Computed values

compound	space group	system	theory	remark	result	experimental value
Cu3Sc	I4/mmm	-	HSE06	-	density of electronic states g(E) within roughly 0.2 eV on either side of the Fermi level 0.319 states/eV per atom; average band velocity magnitude at EF 6.723 10⁵ m/s	-
LaAlPAs	Cm	-	GW (G0W0 from r2SCAN)	-	computed bandgap energy 0.52 eV	-
V3MoCu4Al4	I4mm	-	PET-MAD-S 1.6 (machine-learned potential)	-	volume per atom 13.4 Å3/atom	-
IrRh2Al3	Cmmm	-	vdW-DF3-opt2	-	heat of formation -1.03 eV/atom	-
ZnPd2In	P4/mmm	-	SevenNet-0 (machine-learned potential)	-	Hill shear modulus 19.74 GPa; Young's modulus (Voigt–Reuss–Hill average) 56.22 GPa; isotropic Poisson ratio (VRH) 0.424; longitudinal wave speed cL in a polycrystal 3.865 km s⁻¹; transverse elastic wave velocity in the polycrystal 1.405 km s⁻¹; Debye characteristic temperature from elastic data 187.3 K	-
Ba2Ca2As2O	I4/mmm	-	PBEsol	-	minimum optical phonon frequency ω_min at the Γ point (imaginary modes negative) 67.34 cm-1	-
AgCoP	F-43m	-	HSE06	without LO-TO splitting	top zone-centre optical mode 237 cm-1	-
Sc3TiBi2P2	P3m1	-	PBEsol	-	volume per atom 20.7 Å3/atom	-
CaIr2SiGe	I4mm	-	SevenNet-l3i5 (machine-learned potential)	-	heat of formation -0.81 eV/atom	-
MoSSe	P21/m	on the lattice of ZrSSe	rVV10	-	density of electronic states g(E) within roughly 0.2 eV on either side of the Fermi level 0.754 states/eV per atom	-
InGa2AlAs4	Amm2	-	PBEsol	-	computed Eg^dir 0.324 eV	-
CdPSeS2	C2/m	-	rVV10	without LO-TO splitting	top zone-centre optical mode 522 cm-1	-
Sc2ZrGa	P4/mmm	-	HSE06	-	compression modulus 81 GPa	-
AuPd	Pmmn	-	r2SCAN	-	theoretical density 15.51 g/cm^3; average nearest-neighbour interatomic distance 2.779 Å; cell parameter a 2.865 Å; lattice parameter b 4.008 Å; c-axis length 5.659 Å; avg. NN distance at the Pd site (11 neighbors) 2.831 Å	-
Pb5GeTe6	C2/m	-	HSE06	-	computed bandgap energy 1.11 eV	-
TaNb5	Cmmm	-	PET-OMat-S (machine-learned potential)	-	minimum optical phonon frequency ω_min at the Γ point (imaginary modes negative) 108.0 cm-1	-
ScAgSSe	R3m	-	LAK	-	heat of formation -1.38 eV/atom	-
Mn2CuMoO6	R3	-	MACE-MPA-0 (machine-learned potential)	without LO-TO splitting	top zone-centre optical mode 689 cm-1	-
YMn2Zn	R3m	-	PBEsol	-	density of electronic states g(E) within roughly 0.2 eV on either side of the Fermi level 0.816 states/eV per atom; average band velocity magnitude at EF 2.462 10⁵ m/s	-
Au2AgZn	P4/mmm	under 4 GPa	PBEsol	without LO-TO splitting	top zone-centre optical mode 191 cm-1	-
MgCd2Zn2Se5	R3m	-	r2SCAN0	-	computed Eg^dir 2.942 eV	-
CaAsN	P21/m	-	r2SCAN	-	heat of formation -0.82 eV/atom	-
SrCuO2	Cmcm	-	vdW-DF-cx	-	computed bandgap energy 0.00 eV	optical gap 1.42 eV (roughly, for light polarised along the Cu–O chains, at 300 K, by optical absorption and photoreflectance, on a single crystal)
YNi2Si2	I4/mmm	-2% biaxial strain in the (110) plane	PBEsol	-	minimum optical phonon frequency ω_min at the Γ point (imaginary modes negative) 117.6 cm-1	-